Calculated properties

With HSE06, we obtain for AgAlSe2 (silver aluminium diselenide) [#156] a computed band gap of 1.9 eV. As measured, AgAlSe2 (I-42d) has a band gap of 2.7 eV (powder, diffuse reflectance).
Calculations on CsNaHgSe2 [I-4m2] with DD-RSH-CAM yield a computed band gap of 1.9 eV.
Calculations on Cs2RbRhF6 [#148] with HSE12 yield a computed band gap of 5.5 eV.
With r2SCANh, we obtain for CsZnBiF6 [#149] (-1.5% biaxial strain in the (10-10) plane, other dimensions held) a computed band gap of 5.8 eV.
With sX-LDA, we obtain for CuIn2 [I4/mcm] (on the lattice of AuIn2) a computed band gap of 0.0 eV.
Calculations on PbO2 (plumbic oxide) [#12] (at 12 GPa) with AM05 yield a computed band gap of 0.0 eV. In experiments on PbO2 (β, P42/mnm) at ambient pressure, the optical gap is 1.7 eV.
Calculations on BaMg3La2 [P4/mmm] (-1.5% uniaxial strain along [110]) with HSE06 yield a computed band gap of 0.0 eV.
Calculations on ScAl3N4 [#38] with r2SCAN yield a computed band gap of 3.4 eV.
Calculations on ilmenite-type zinc metagermanate [#148] (+3% biaxial strain in the (11-20) plane, other dimensions held) with HSE06 yield a computed band gap of 3.9 eV.
Calculations on Sc2TiGeO7 [Cm] with DSH yield a computed band gap of 7.6 eV.
Calculations on SrMgAu2Zn2 [P-3m1] with HSE06 yield a computed band gap of 0.0 eV.
Calculations on In2CuAu [Amm2] with HSE06 yield a computed band gap of 0.0 eV.
Calculations on Cs4AuCl3 [#221] with N12-SX yield a computed band gap of 3.7 eV.
With B1WC, we obtain for Mg3MoP4 [#31] (-0.5% uniaxial strain along [100]) a computed band gap of 1.4 eV.
Calculations on Y3As2 [#166] with HSE12s yield a computed band gap of 0.0 eV.
Calculations on Ca4S3Se [P4/mmm] (at 1 GPa) with LDA (VWN) yield a computed band gap of 2.0 eV.
Calculations on SrCaBi4O8 [#8] (+1.2% biaxial strain in the (100) plane) with optB88-vdW yield a computed band gap of 2.6 eV.
With r2SCAN, we obtain for HgNi [#221] (on the lattice of AuNi) a computed band gap of 0.0 eV.
Calculations on stannite CuZn2GaSe4 with GW (G₀W₀@r2SCAN) yield a computed band gap of 1.5 eV.
Calculations on MgSiO3 [Ibam] (+2.25% shear strain between [001] and [010]) with HSE06 yield a computed band gap of 6.1 eV. Experiment gives unstrained MgSiO3 (enstatite, Pbca) a band gap of 8.8 eV (300 K, normal-incidence specular reflectance).
Calculations on Ba2ScBiO6 [#148] (+2% biaxial strain in the (0001) plane) with M05-2X yield a computed band gap of 6.6 eV.
With rMGGAC, we obtain for rutile-type ZrO2 [P42/mnm] a computed band gap of 4.3 eV. Experimentally, ZrO2 (phase not stated) has a band gap of 5.8 eV.
With HSE06, we obtain for B4P2AsSb [#25] (at 10 GPa) a computed band gap of 1.3 eV.
With HSE06, we obtain for Ta2TiSi3C6 [#156] (+2.4% shear strain between [0001] and [11-20]) a computed band gap of 0.0 eV.
With vdW-DF-C09, we obtain for Mg2Cd4ZnS7 [#160] (on the lattice of Mg2Cd4ZnSe7) a computed band gap of 1.1 eV.
With B1WC, we obtain for BeO2 (beryllium peroxide) [#205] (+2% biaxial strain in the (001) plane, other dimensions held) a computed band gap of 5.9 eV.
Calculations on RbTlAu2I4 [#23] with r2SCAN+D3(BJ) yield a computed band gap of 2.6 eV.
With GLLB-SC, we obtain for Au2InAlS2Se2 [C2] (-1% biaxial strain in the (010) plane) a computed band gap of 2.8 eV.
Calculations on anatase-type tin(IV) oxide [#141] with PBE0 yield a computed band gap of 4.2 eV. As measured, SnO2 (P42/mnm) has a band gap of 3.3 eV (powder, diffuse-reflectance absorption edge).
With HSE06, we obtain for BaY2O4 (barium yttrium oxide) [#227] a computed band gap of 4.8 eV.
Calculations on Ce2N2Se [#164] (-1% biaxial strain in the (0001) plane) with DD-r2SCANH yield a computed band gap of 1.7 eV.
With LDA, we obtain for RhAsSe [#198] a computed band gap of 0.9 eV.